| formula | space group | functional | volume [Å³/atom] | measured |
|---|---|---|---|---|
| Au | Im-3m | MACE-MPA-0 (machine-learned potential) | 18 | Au (Fm-3m): volume = 16.96 Å³/atom (diffraction) |
| tetragonal YCu4AlGa | No. 119 | SevenNet-l3i5 (machine-learned potential) | 15 | - |
| orthorhombic Zn3HgSSeTe2 | No. 42 | PET-OMat-S (machine-learned potential) | 27 | - |
| rhombohedral Zr3VSe8 | No. 166 | rVV10 | 25 | - |
| orthorhombic Sc5SbSe4 | No. 71 | MACE-MPA-0 (machine-learned potential) | 21 | - |
| monoclinic Hf3ZrPd4Ge4 | No. 8 | PET-OMAD-S (machine-learned potential) | 17 | - |
| triclinic YScHg4 | No. 2 | GGA-PBEsol | 22 | - |
| tetragonal CrMn2Ni | No. 123 | PET-OMat-S (machine-learned potential) | 12 | - |
| monoclinic RbKScSbTe4 | No. 10 | GGA-PBEsol | 34 | - |
| monoclinic Ti2Mo3Si4 | No. 14 | PET-OMAD-S (machine-learned potential) | 14 | - |
| tetragonal CaCuCl4 | No. 140 | PET-OMat-S (machine-learned potential) | 23 | - |
| ZnWO4 | P21/c | r²SCAN+SOC | 11 | ZnWO4 (P2/c): volume = 11.03 Å³/atom (diffraction) |
| CaMgAg4Au | I-4m2 | r²SCAN+D3(BJ)-ATM+SOC | 19 | - |
| rhombohedral Ta2O3 | No. 148 | GGA-PBEsol | 13 | - |
| trigonal ordered PtSe0.5S1.5 | No. 164 | r²SCAN+D3(BJ) | 19 | - |
| chalcopyrite CuGaSe2 | - | LDA+U | 21 | volume = 21.76 Å³/atom (293 K, diffraction) |
| monoclinic InAl3Ga2PAs5 | No. 8 | PET-OMat-S (machine-learned potential) | 24 | - |
| Ti2MnFe | Fm-3m | PET-OMat-S (machine-learned potential) | 13 | - |
| Y3AgAl3Ge2 | P-62m | r²SCAN | 20 | - |
| TaRh2 | Cmcm | MACE-MPA-0 (machine-learned potential) | 15 | - |
| Mg4Au3Ga | P4/mmm | GGA-PBEsol | 18 | - |
| monoclinic CuSbS3 | No. 12 | MACE-MPA-0 (machine-learned potential) | 28 | - |
| tetragonal In2SbBi | No. 122 | MACE-MPA-0 (machine-learned potential) | 38 | - |
| orthorhombic SnTe | No. 62 | r²SCAN+rVV10 | 32 | SnTe (Fm-3m): volume = 31.45 Å³/atom (diffraction) |